With r²SCAN, we obtain for Cs4As3Cl3 (Cm) (+2% biaxial strain in the (001) plane) a lattice parameter along the a axis of 10.54 Å, a unit-cell parameter b of 9.202 Å, a c-axis lattice parameter of 9.499 Å, a crystallographic density D_x of 3.300 g/cc, a nearest-neighbor distance averaged over all atoms of 3.060 Å and a shortest Cl nearest-neighbour distance of 3.293 Å. With revPBE, we obtain for monoclinic ordered Hf0.25Ti0.75Si0.75Ge0.25 (Pm) a DOS within ~0.2 eV of E_F of 0.304 states/eV per atom. With r²SCAN, we obtain for HfTi2N3 (P-3m1) (-1.5% uniaxial strain along [0001]) a calculated bandgap energy of 0.0 eV. With PBE, we obtain for an ultrathin sheet of SnS a lowest zone-centre optic mode frequency (negative when imaginary) of 43.52 cm-1. With revPBE, we obtain for orthorhombic RbAuO2 (Cmcm) (+2.4% biaxial strain parallel to (001)) a V/N of 26 Å³/atom. Experimentally, unstrained RbAuO2 (Cmcm) has a volume of 20.89 Å³/atom (diffraction). With PBE, we obtain for hcp Co (P6_3/mmc) (initially P-3m1) a DOS within ~0.2 eV of E_F of 0.893 states/eV per atom, a spin polarization near E_F of -65.71 %, a highest spin moment of any atom of 1.591 μB and a structural energy difference ΔE relative to the hcp phase of 0.00 meV atom⁻¹. Experimentally, it has an ordered moment of 1.71 μB (powder, for Co). Calculations on trigonal TaSnPtS6 (P3m1) with rev-vdW-DF2 yield a single-crystal elastic constant C33 of 38.35 GPa, a single-crystal elastic constant C44 of 16.16 GPa and an isotropic Poisson ratio (VRH) of 0.238. Calculations on tetragonal In5GaN6 (P-4m2) with PBEsol yield a V/N of 15 Å³/atom. Calculations on Na3VO4 (I-42m) (on the lattice of Ag3VO4) with PBE yield an orientationally averaged effective hole mass (harmonic average) of 5.401 mₑ. Calculations on monoclinic ordered ZnSn0.5Si0.5O3 (P2_1/c) with r²SCAN yield an E_f of -2.0 eV atom⁻¹. With PBEsol, we obtain for wolframite-type ScNbO4 (P2/c) a lowest zone-centre optic mode frequency (negative when imaginary) of 137.4 cm-1, a mean high-frequency relative permittivity of 5.482 and a mean long-wavelength refractive index of 2.341. With LDA, we obtain for rhombohedral ordered TiGe0.25Si0.75 (R3) a crystallographic density D_x of 4.901 g/cc, a nearest-neighbor distance averaged over all atoms of 2.564 Å, a lattice parameter along the a axis of 6.768 Å, a c-axis lattice parameter of 8.926 Å and a mean distance between the titanium site and the 13 closest atoms of 2.814 Å. With MACE-MPA-0 (machine-learned potential), we obtain for tetragonal VMnZn6 (P4/mmm) (-2.4% biaxial strain parallel to (001)) a strain energy of 7.527 meV atom⁻¹ and an average in-plane stress (tensile positive) of -3.727 GPa. Calculations on monoclinic Sc2AlGa3N6 (Cm) with PBE (remark: doubtful) yield an orientationally averaged effective hole mass (harmonic average) of 0.549 mₑ. Calculations on monoclinic In2Ga3AlAs6 (Cm) with PBEsol yield a V/N of 24 Å³/atom. Calculations on CuCoAl2 (Fm-3m) with PBEsol yield a V/N of 12 Å³/atom. Calculations on trigonal ordered K0.5Na0.5Br (P-3m1) (with the lattice vectors of KAgBr2) with rSCAN yield a calculated bandgap energy of 5.0 eV. With PBE+D3(BJ), we obtain for trigonal Zr2Pt3Se10 (P-3m1) a DOS within ~0.4 eV of E_F of 0.200 states/eV per atom. With PBE, we obtain for orthorhombic ordered W0.75Mo0.25O3 (Pmm2) (+0.75% biaxial strain parallel to (001)) a V/N of 14 Å³/atom. Calculations on trigonal Au2CuInBi (P3m1) with PET-OMAD-S (machine-learned potential) (remark: without LO-TO splitting) yield a highest Γ-point phonon frequency of 156 cm-1. With r²SCAN, we obtain for orthorhombic Pd4Pt2Si3 (Amm2) a DOS within ~0.2 eV of E_F of 0.192 states/eV per atom. With optB88-vdW, we obtain for BaSrTi2O6 (P4/mmm) (-1% biaxial strain in the (110) plane) a calculated bandgap energy of 1.8 eV. Experiment gives BaSrTi2O6 (alloy, Pm-3m) a band gap of 3.46 eV (film, optical absorption edge). Calculations on Mg4S3Te (P3m1) with PBEsol yield a calculated bandgap energy of 1.2 eV. Calculations on L12 Pt3Ni (Pm-3m) with EAM (force field) (remark: not the ground state) yield a lowest zone-centre optic mode frequency (negative when imaginary) of 105.8 cm-1. Calculations on WZ InAs (external pressure of 3 GPa) with PBE+D3 yield a V/N of 27 Å³/atom. When InAs (F-43m) at ambient pressure is measured, the volume is 27.79 Å³/atom (diffraction). Calculations on trigonal TlGaPAs (P3m1) with PET-OMat-S (machine-learned potential) yield a lowest zone-centre optic mode frequency (negative when imaginary) of 38.74 cm-1. Calculations on hexagonal ordered ScIn0.5Ga0.5S3 (P-6m2) with MACE-MPA-0 (machine-learned potential) (remark: without LO-TO splitting) yield a highest Γ-point phonon frequency of 385 cm-1. Calculations on monoclinic Pb5CdTe6 (C2/m) (+1% strain applied along the [100] axis) with GFN1-xTB (tight binding) yield a V/N of 30 Å³/atom. With PBE, we obtain for trigonal ordered Ga0.75Al0.25N (P3m1) a compression modulus of 177 GPa. Calculations on orthorhombic GeSi2O6 (C222) (+1.2% biaxial strain parallel to (001)) with HSE06@PBE yield a calculated bandgap energy of 6.5 eV. With LDA, we obtain for cubic Sc4C3N (Pm-3m) a V/N of 12 Å³/atom. Calculations on trigonal In2Al4As4BiP (P3m1) (external pressure of 6 GPa) with PBEsol yield a DOS within ~0.4 eV of E_F of 0.145 states/eV per atom.